We ran PBE+D3 on goslarite (ZnSO4·7H2O) and found that its unit-cell parameter a is 6.690 angstrom, its b lattice parameter is 11.852 angstrom and its c-axis length is 12.027 angstrom.

We ran revPBE+D3 on Ni3P [I-4] and found that its unit-cell parameter a is 8.794 angstrom and its c-axis length is 4.307 angstrom. Measurements on Ni3P (I-4) find a = 8.954, c = 4.386 Å (tI32).

We ran optB88-vdW on orthorhombic FO5PbSeV [Pbca, #61] and found that its unit-cell parameter a is 8.172 angstrom, its b lattice parameter is 13.003 angstrom and its c-axis length is 9.866 angstrom. Experiment gives it a = 8.147, b = 13.026, c = 9.812 Å (293 K, diffraction, on the paper's own axes).

When orthorhombic FeLiO4P [Pnma, #62] is calculated with DFT (LDA), the unit-cell parameter a is 10.044 angstrom, the b lattice parameter is 5.868 angstrom and the c-axis length is 4.615 angstrom. In experiments on it, a = 4.695, b = 10.319, c = 6.003 Å (olivine, powder, 300 K, Pbnm setting, X-ray diffraction, on the paper's own axes).

We ran optB88-vdW on antifluorite Mg2Sn [Fm-3m, #225] and found that its unit-cell parameter a is 6.783 angstrom. Experimentally, it has a = 6.765 Å (antifluorite, 298 K).

We ran DFT-r2SCAN on triclinic Br5Nb [P-1, #2] and found that its unit-cell parameter a is 6.709 angstrom, its b lattice parameter is 7.283 angstrom, its c-axis length is 9.846 angstrom, its interaxial angle β is 90.94 degrees and its lattice angle γ is 116.11 degrees.

When jeppeite (K2Ti6O13) [C2/m] is calculated with DFT-r2SCAN, the unit-cell parameter a is 15.674 angstrom, the b lattice parameter is 3.791 angstrom, the c-axis length is 9.148 angstrom and the interaxial angle β is 99.82 degrees.

When CaCu5-type LaNi5 [P6/mmm] is calculated with MS2, the unit-cell parameter a is 4.941 angstrom and the c-axis length is 3.908 angstrom. As measured, it has a = 5.013, c = 3.986 Å (CaCu5 type, 298 K, X-ray diffraction).